Simulation summary

Task: estimate the DFT-PBE result for the (11-20) surface of GaAl2Sb3 in P3m1 (6.6 Å film).
Answer: VBM depth below vacuum 4.80 eV

Task: estimate the hybrid DFT (HSE06) result for the (100) surface of Ga4AlP2As3 in I-4m2 (7.9 Å film).
Answer: VBM depth below vacuum 5.62 eV

Task: estimate the DFT-PBE result for a (010)-oriented surface of monoclinic La2NiO6Sn in P2_1/c (8.7 Å film).
Answer: VBM depth below vacuum 4.80 eV

When O2Si (amorphous) is measured, the ionisation energy is 9.4 eV.
Q: What does DFT (LDA) give for a (001)-oriented surface of alpha-cristobalite O2Si (12.0 Å film)?
A: The VBM depth below vacuum is 8.16 eV.

In the lab, GaS (P63/mmc) shows an ionisation energy of 6.5 eV (ultraviolet photoemission in ultrahigh vacuum).
Task: estimate the PBE+D3(BJ) result for a 2D sheet of rhombohedral GaS in R-3m (3 layers).
Answer: VBM depth below vacuum 5.74 eV

Q: What does hybrid DFT (HSE06) give for a (001)-oriented surface of monoclinic O4WZn in P2/c (5.0 Å film)?
A: The VBM depth below vacuum is 9.03 eV.

Task: estimate the DFT-PBE result for a neutral vacant Se site in a sheet of Ga2SSe (48-atom cell).
Answer: VBM depth below vacuum 5.52 eV

In the lab, O2Ti (P42/mnm) shows an ionisation energy of 7.36 eV (single crystal, (001) face, photoelectron spectroscopy).
Task: estimate the DFT-PBEsol result for a (001)-oriented surface of orthorhombic O2Ti in Pnma (9.0 Å film).
Answer: VBM depth below vacuum 6.64 eV

Q: What does r2SCAN+D4 give for a sheet of Sb4S3SeTe2 in Pm (2 layers) (remark: doubtful)?
A: The VBM depth below vacuum is 4.98 eV.

Task: estimate the hybrid DFT (HSE06) result for a (100)-oriented surface of tetragonal AgCuIn2S4 in I-4 (8.4 Å film).
Answer: VBM depth below vacuum 5.62 eV

In the lab, GaSe (phase not stated) shows an ionisation energy of 5.4 eV.
Task: estimate the rev-vdW-DF2 result for a sheet of beta-GaSe in P63/mmc (3 layers).
Answer: VBM depth below vacuum 5.51 eV

Q: What does hybrid DFT (HSE06) give for a (11-20)-oriented surface of rhombohedral CdMgSTe in R3m (6.5 Å film)?
A: The VBM depth below vacuum is 6.28 eV.

Task: estimate the DFT-PBE result for the (010) surface of GaTaO4 in Pmc21 (15.0 Å film).
Answer: VBM depth below vacuum 7.58 eV

Q: What does DFT-PBEsol give for a (11-20)-oriented surface of rhombohedral GaN4ScY2 in R3m (6.6 Å film)?
A: The VBM depth below vacuum is 3.40 eV.

Experiment gives ZnS (phase not stated) an ionisation energy of 7.6 eV.
Task: estimate the revTPSS result for the (11-20) surface of wurtzite ZnS in P63mc (11.3 Å film).
Answer: VBM depth below vacuum 6.16 eV

In experiments on the (110) surface of SeZn (F-43m), the ionisation energy is 6.82 eV ((110) face).
Q: What does DFT-PBEsol give for a (110)-oriented surface of zinc blende SeZn (13.9 Å film)?
A: The VBM depth below vacuum is 5.65 eV.

Task: estimate the DFT (r2SCAN) result for a 2D sheet of rhombohedral CrGeTe3 in R-3 (1 layer).
Answer: VBM depth below vacuum 5.02 eV

Q: What does PBE0@PBE give for a (010)-oriented surface of monoclinic OsSbSe in P2_1/c (12.6 Å film)?
A: The VBM depth below vacuum is 5.34 eV.

When GaP (F-43m) is measured, the ionisation energy is 6.01 eV.
Q: What does rSCAN give for a (11-20)-oriented surface of wurtzite GaP (9.6 Å film)?
A: The VBM depth below vacuum is 5.79 eV.

Task: estimate the RPBE result for a (100)-oriented surface of tetragonal GeO2 (8.9 Å film).
Answer: VBM depth below vacuum 8.30 eV

Q: What does r2SCAN+D3(BJ) give for the (11-20) surface of In2Ga3PAs4 in R3m (8.2 Å film)?
A: The VBM depth below vacuum is 5.26 eV.

Task: estimate the DFT-PBEsol result for a (100)-oriented surface of tetragonal CGe2Si5 in I-4 (5.3 Å film).
Answer: VBM depth below vacuum 4.90 eV

Task: estimate the DFT-PBE result for a sheet of Pb3BrCl5.
Answer: VBM depth below vacuum 7.25 eV

Q: What does DFT-PBEsol give for a (010)-oriented surface of monoclinic GeS2Sn in Cm (3.9 Å film)?
A: The VBM depth below vacuum is 4.90 eV.